Simulation summary

Formula, Space group, System, Method, Remark, Result, expt.
Ba2ZrSnO6, P4/mmm, -, GGA-PBEsol, -, Hill shear modulus 96.20 GPa; isotropic Young's modulus in the Voigt–Reuss–Hill (VRH) scheme 240.1 GPa; elastic stiffness coefficient c11 286.9 GPa; elastic stiffness coefficient c12 107.4 GPa; elastic stiffness coefficient c13 85.21 GPa; elastic stiffness coefficient c33 300.0 GPa, -
ZrSnS₂Se₂, P2/m, "2D form, 1-layer slab", rev-vdW-DF2, -, cleavage energy 0.3 J/m2, -
NaHgH₃, Pm3̄m, -, GGA-PBE, -, electronic density of states near the Fermi level (within about 0.4 eV) 0.113 states/eV per atom, -
(112̄0)-oriented Cd₂PCl surface, P3m1, 8.6 Å slab, HSE03, -, electron affinity (EA) 4.1 eV, -
AuTlSe₂, I4̄m2, -, r²SCAN, -, volume per atom 26 Å³ per atom, -
Ag, Fm-3m, -, GGA-PBEsol, doubtful, electronic density of states near the Fermi level (within about 0.2 eV) 0.263 states/eV per atom, -
GeBi₂Te₄, R3m, -, PW91, doubtful: it includes the strain energy of another functional's geometry, E_f -0.2 eV per atom, "GeBi2Te4 (alloy, R-3m): formation enthalpy -114 kJ/mol (quantitative DTA)"
(112̄0)-oriented AlCu surface, P6̄m2, 5.6 Å slab, GGA-PBE, -, work function φ 4.0 eV, -
Al2TeSe, -, "As substituting for Te (site 3 of 3) in a sheet, 11.1% As", GGA-PBE, -, valence band maximum below the vacuum level 5.2 eV, -
PtZnSn₂, P3̄m1, -, GGA-PBEsol, -, electronic density of states near the Fermi level (within about 0.2 eV) 0.409 states/eV per atom; mean Fermi speed 8.730 10⁵ m/s, -
(110)-oriented TiSnS₄ surface, Imma, 10.0 Å slab, RPBE, doubtful: it includes the strain energy of another functional's geometry, specific surface energy 0.1 J/m2, -
InAlCTe, R3m, "neutral vacant indium site, 28-atom cell, chemical potentials of the pure elements", PET-OMat-S (machine-learned potential), -, E_form 0.2 eV, -